First-principles data

monoclinic ordered In<sub>0.5</sub>Ga<sub>0.25</sub>Al<sub>0.25</sub>As<sub>0.75</sub>P<sub>0.25</sub> (space group Cm), (001)-plane biaxial strain: +2%, cell clamped out of plane by PBEsol+D3(BJ) => calculated minimum vertical band gap 0.310 eV
Ge2Sc (space group Fmmm) by HISS => calculated band-gap energy 0.00 eV; vs experimental value: Ge2Sc (Cmcm): band gap 0 eV (a metal, no gap)
rhombohedral LuInSe<sub>2</sub> (space group R3m), (0001)-plane biaxial strain: +1%, cell clamped out of plane by r²SCAN => E<sub>strain</sub> 1.595 meV atom⁻¹, average in-plane stress (tensile positive) 0.922 GPa
orthorhombic Cd<sub>3</sub>SeTe<sub>2</sub> (space group Immm) by r²SCAN => electronic DOS in a window of about ±0.2 eV centered on the Fermi energy 0.236 states/eV per atom
tetragonal Y<sub>3</sub>PdAg<sub>2</sub> (space group P4/mmm) by HSE => volume per atom 23.3 Å^3/atom
Zr6InZn (space group Pm-3) by HSE => volume per atom 21.6 Å^3/atom
orthorhombic CsNO<sub>2</sub> (caesium nitrite) (space group Amm2) by HSEsol => volume per atom 19.9 Å^3/atom
tetragonal BeTe (beryllium telluride) (space group P4<sub>2</sub>/mnm) by r²SCAN => incompressibility 55 GPa; vs experimental value: BeTe (zinc blende (B3), F-43m): bulk modulus 66.8 GPa (powder, 300 K)
monoclinic Ba<sub>3</sub>Sr<sub>3</sub>As<sub>2</sub>PBr<sub>3</sub> (space group Cm), +1.2% equibiaxial strain in (010) by GGA-PBEsol => lowest zone-center optical phonon frequency (negative if imaginary) 56.30 1/cm
rhombohedral YIr<sub>2</sub>Zn (space group R3m) by HSE => lowest zone-center optical phonon frequency (negative if imaginary) 92.39 1/cm
hafnon (hafnium(IV) silicate), +1% equibiaxial strain in (100) by r²SCAN+SOC => calculated minimum vertical band gap 6.287 eV
tetragonal NbVF<sub>6</sub> (space group I4/mmm), uniaxial strain ε = -0.5% along [110] by PBEsol+SOC => electronic DOS in a window of about ±0.4 eV centered on the Fermi energy 0.522 states/eV per atom, largest local spin magnetic moment μ<sub>spin</sub> 2.270 Bohr magnetons, maximum on-site orbital magnetic moment (absolute value) 0.119 Bohr magnetons